When hexagonal GaMn$_2$P$_3$ (P$\bar{6}$m2, hexagonal) (external pressure of 9 GPa) is calculated with DFT-PBEsol, the volume is 12.8 Å³ per atom. When corundum-type In2O3 (R-3c) is calculated with DFT-PBEsol, the volume is 12.8 Å³ per atom. Measurements on In2O3 (R-3c) find a volume of 12.61 Å³/atom (diffraction). We ran DFT-r2SCAN on cubic TiPbO$_3$ (Pm$\bar{3}$m, cubic) (external pressure of 4 GPa) and found that its volume is 12.0 Å³ per atom. Experimentally, TiPbO3 (P4mm) at ambient pressure has a volume of 12.63 Å³/atom (diffraction). We ran GFN1-xTB (tight binding) on orthorhombic Al$_4$P$_2$AsSb (Pmm2, orthorhombic) and found that its volume is 22.2 Å³ per atom. When trigonal GeBi$_3$SbTe$_7$ (P3m1, trigonal) (under biaxial strain of +3% in the (0001) plane) is calculated with rev-vdW-DF2, the volume is 33.7 Å³ per atom. When hexagonal Ga$_4$SeS$_3$ (P$\bar{6}$m2, hexagonal) is calculated with PBE+D3(BJ), the volume is 22.5 Å³ per atom. When tetragonal Pd$_5$CoFe$_6$ (P4/mmm, tetragonal) is calculated with EAM (force field), the volume is 13.1 Å³ per atom. When orthorhombic TiSrO$_3$ (Imma, orthorhombic) (under biaxial strain of -0.8% in the (001) plane) is calculated with DFT (LDA), the volume is 11.4 Å³ per atom. As measured, unstrained TiSrO3 (Pm-3m) has a volume of 11.85 Å³/atom (diffraction). When orthorhombic NbYO$_4$ (Cmmm, orthorhombic) (external pressure of 2.5 GPa) is calculated with DFT-PBEsol, the volume is 13.0 Å³ per atom. Experiment gives NbYO4 (C2/c) at ambient pressure a volume of 12.22 Å³/atom (diffraction). We ran r²SCAN+rVV10 on Ba2ZrTiO6 (P4/mmm) (+3% uniaxial strain along [001]) and found that its volume is 14.0 Å³ per atom. When rhombohedral Hf$_5$SiN$_8$ (R$\bar{3}$m, rhombohedral) (external pressure of 15 GPa) is calculated with MACE-MPA-0 (machine-learned potential), the volume is 11.6 Å³ per atom. We ran DFT-r2SCAN on monoclinic Mg$_2$GeSnO$_6$ (Cc, monoclinic) (under biaxial strain of +1% in the (100) plane) and found that its volume is 12.9 Å³ per atom. When tetragonal VO$_2$ (I4/mmm, tetragonal) (+3% uniaxial strain parallel to [001]) is calculated with DFT-PBEsol, the volume is 23.1 Å³ per atom. Experiment gives unstrained VO2 (P21/c) a volume of 9.84 Å³/atom (diffraction). When orthorhombic VTi$_2$WS$_8$ (Cmm2, orthorhombic) is calculated with DFT (LDA), the volume is 17.9 Å³ per atom. We ran PET-OMat-S (machine-learned potential) on trigonal Mo$_2$W (P$\bar{3}$m1, trigonal) (+1.5% uniaxial strain parallel to [0001]) and found that its volume is 16.0 Å³ per atom. We ran SevenNet-l3i5 (machine-learned potential) on Ge2Sb2Te5 (Cm) and found that its volume is 32.2 Å³ per atom.